We ran SCAN on Sc$_{3}$SnTe$_{2}$ (#71) and found that its density of states within about 0.2 eV of the Fermi level is 0.409 states/eV per atom. We ran LAK on Ga$_{2}$AlNSb$_{2}$ (#156) and found that its volume is 24 Å³ per atom. When MgCu$_{2}$GeSe$_{4}$ (#121) is calculated with HISS, the calculated band gap is 1.9 eV. We ran EAM (force field) on TaMo4W (Amm2) and found that its volume is 16 Å³ per atom. We ran r2SCAN on BSiGeP (#9) and found that its formation energy is -0.1 eV per atom. When HgZn$_{2}$S$_{3}$ (#160) is calculated with Stillinger-Weber (force field), the bulk modulus is 86 GPa. When In$_{4}$AlGaN$_{6}$ (#6) (uniaxial strain ∥ [100]: -1%) is calculated with PBEsol (remark: without LO-TO splitting), the highest zone-center phonon is 669 cm⁻¹. When Al$_{2}$C (#164) (lattice fixed to that of Al$_{2}$B) is calculated with r2SCAN, the calculated band gap is 0.0 eV. We ran LDA on WNi$_{2}$ (#63) and found that its volume is 12 Å³ per atom. When In7As2Sb5 (R3m) (-0.75% uniaxial strain along [11-20]) is calculated with PET-MAD-S 1.6 (machine-learned potential), the lowest optical phonon at the zone centre (negative if imaginary) is 21.05 cm⁻¹. We ran r2SCAN+rVV10 on CaMg$_{2}$P$_{2}$ (#164) and found that its volume is 21 Å³ per atom. We ran HSE06 on CsAuHgTe$_{2}$ (#67) and found that its calculated band gap is 1.5 eV. When AlB2As3 (I-4m2) is calculated with HSE06, the calculated smallest direct gap is 1.444 eV. We ran MS-PBEl on TiSiC$_{2}$ (#186) (lattice fixed to that of HfSiC$_{2}$) and found that its calculated band gap is 1.2 eV. When Cs$_{2}$PbCl$_{5}$Br (#107) is calculated with PET-OMat-S+D3(BJ) (machine-learned potential) (remark: without LO-TO splitting), the highest zone-center phonon is 250 cm⁻¹. When Y$_{6}$ZnGeN$_{8}$ (#111) is calculated with PBEsol, the elastic Debye temperature is 316.6 K. When ordered Sr$_{0.5}$Ca$_{0.5}$HfN$_{2}$ (#99) (-0.8% equibiaxial strain in (001)) is calculated with PBEsol, the energy relative to the unstrained cell is 1.334 meV/atom and the mean in-plane stress, positive in tension is -1.682 GPa. We ran MACE-MPA-0 (machine-learned potential) on ordered Ta$_{0.2}$Nb$_{0.8}$ (#166) (remark: doubtful: it relaxed to a cell whose proportions differ from the given one's by over 8%) and found that its lowest optical phonon at the zone centre (negative if imaginary) is 114.7 cm⁻¹. When SiS2 (P3221) (at 4.5 GPa) is calculated with r2SCAN, the change in volume is -9.284 %. We ran HSE06 on CoNi3 (R-3m) (+0.8% biaxial strain in the (0001) plane) and found that its volume is 12 Å³ per atom. When Zr$_{2}$N (#58) is calculated with SevenNet-0 (machine-learned potential), the formation energy is -1.3 eV per atom. When In$_{3}$P$_{2}$N (#44) is calculated with PBEsol (remark: without LO-TO splitting), the highest zone-center phonon is 504 cm⁻¹. We ran r2SCAN on Mg$_{2}$NiPd (#225) and found that its density of states within about 0.2 eV of the Fermi level is 0.507 states/eV per atom and its mean Fermi velocity is 5.819 10⁵ m/s. We ran r2SCAN on SrZrGe2O7 (C2) (remark: without LO-TO splitting) and found that its highest zone-center phonon is 870 cm⁻¹. When SrGeF6 (Fm-3m) is calculated with rev-vdW-DF2, the formation energy is -3.1 eV per atom. We ran r2SCAN+SOC on Nb3C2 (P4/mbm) and found that its volume is 12 Å³ per atom. When NaAlS$_{2}$ (#160) is calculated with PBEsol, the electron effective mass is 0.45 electron masses. We ran LDA on α-calcium (uniaxial strain ∥ [111]: +3%) and found that its volume is 39 Å³ per atom. When unstrained Ca (Fm-3m) is measured, the volume is 43.93 Å³/atom (298 K, diffraction). We ran HSE06 on CaCu$_{4}$In (#216) (uniaxial strain ∥ [001]: -0.75%) and found that its calculated band gap is 0.0 eV. We ran r2SCAN+rVV10 on TaGaSeCl$_{4}$ (#5) (-3% uniaxial deformation along [100], cell otherwise fixed) and found that its energy relative to the unstrained cell is 2.704 meV/atom and its uniaxial stress, positive in tension is -1.180 GPa. When ordered Ac$_{2}$Se$_{1.5}$S$_{0.5}$Te (#8) (+1% uniaxial deformation along [010], cell otherwise fixed) is calculated with PBEsol, the lowest optical phonon at the zone centre (negative if imaginary) is 39.14 cm⁻¹. When BaSnTeO$_{6}$ (#188) is calculated with r2SCAN, the density is 5.569 g/cm³, the mean distance to the nearest neighbour is 2.040 Å, the lattice constant a is 5.349 Å, the lattice constant c is 11.54 Å and the mean distance from the Sn site to its 6 nearest neighbours is 2.070 Å.